{"formula": "Pb2Y2Bi4O11", "sg": "P1", "xc": "r2SCAN+U", "ΔH_f [eV/atom]": -2.0}
{"formula": "beta-GeSe2", "sg": "P2_1/c, monoclinic", "xc": "r2SCAN+rVV10", "ΔH_f [eV/atom]": -0.3, "lab value": "formation enthalpy = -102 kJ/mol (by combustion calorimetry in fluorine)"}
{"formula": "Fe23B6", "sg": "Cmmm, orthorhombic", "xc": "r²SCAN", "ΔH_f [eV/atom]": -0.1}
{"formula": "Hf8Zr8C12F9", "sg": "R3, rhombohedral", "xc": "r²SCAN", "ΔH_f [eV/atom]": -1.9}
{"formula": "Ni2PtCuSi4", "sg": "Pm, monoclinic", "case": "non-spin-polarized", "xc": "r²SCAN", "ΔH_f [eV/atom]": -0.4}
{"formula": "Ag4PbMg13In2Te20", "sg": "I-4, tetragonal", "xc": "r2SCAN+rVV10", "ΔH_f [eV/atom]": -0.7}
{"formula": "CsMnSe2", "sg": "P6_222, hexagonal", "xc": "r2SCAN+rVV10", "ΔH_f [eV/atom]": -1.1}
{"formula": "Pb3CdRu4O14", "sg": "Pmna, orthorhombic", "xc": "r²SCAN", "ΔH_f [eV/atom]": -1.2}
{"formula": "NdCuGe", "sg": "P6_3/mmc, hexagonal", "xc": "r²SCAN", "ΔH_f [eV/atom]": -0.7}
{"formula": "Cd2GeS4", "sg": "Fd-3m, cubic", "xc": "r²SCAN", "ΔH_f [eV/atom]": -0.5}
{"formula": "Ni6Sn5", "sg": "C2/c, monoclinic", "xc": "r²SCAN", "ΔH_f [eV/atom]": -0.2}
{"formula": "Sc2ZrN2", "sg": "Immm, orthorhombic", "xc": "r²SCAN", "ΔH_f [eV/atom]": -1.7}
{"formula": "Cu16Zn8TiSi7Te16S16", "sg": "P2, monoclinic", "xc": "r2SCANh", "ΔH_f [eV/atom]": -0.5}
{"formula": "MgSnGeO4", "sg": "Pnma, orthorhombic", "xc": "PBEsol", "ΔH_f [eV/atom]": -1.9}
{"formula": "NiBi", "sg": "Cmcm", "xc": "r²SCAN", "ΔH_f [eV/atom]": 0.1, "lab value": "NiBi (P63/mmc): formation enthalpy = -7.41 kJ/mol (at 298 K, by solution calorimetry)"}
{"formula": "MgSc6Hf(AsO4)8", "sg": "I-42m, tetragonal", "xc": "r²SCAN", "ΔH_f [eV/atom]": -2.4}
{"formula": "NiGaSn", "sg": "Cmce, orthorhombic", "xc": "r²SCAN", "ΔH_f [eV/atom]": -0.2}
{"formula": "ZrInB", "sg": "R-3m", "xc": "r²SCAN", "ΔH_f [eV/atom]": -0.6}
{"formula": "orthorhombic perovskite PrGaO3", "xc": "r²SCAN", "ΔH_f [eV/atom]": -2.9}
{"formula": "Ti7Cd2Al2C4", "sg": "P-3m1, trigonal", "xc": "r2SCAN+rVV10", "ΔH_f [eV/atom]": -0.8}
{"formula": "RbAuCl4", "sg": "C2/c, monoclinic", "xc": "r2SCAN+rVV10", "ΔH_f [eV/atom]": -1.2, "lab value": "formation enthalpy = -1.06 eV/atom (isoperibol solution calorimetry)"}
{"formula": "BaHfSi3O9", "sg": "P321, trigonal", "xc": "r²SCAN", "ΔH_f [eV/atom]": -3.2}
{"formula": "Mo2GeC", "sg": "P6_3/mmc, hexagonal", "xc": "r²SCAN", "ΔH_f [eV/atom]": 0.1}
{"formula": "Mg11Cd6Zn12GeSe30", "sg": "P1, triclinic", "xc": "HSEsol", "ΔH_f [eV/atom]": -1.0}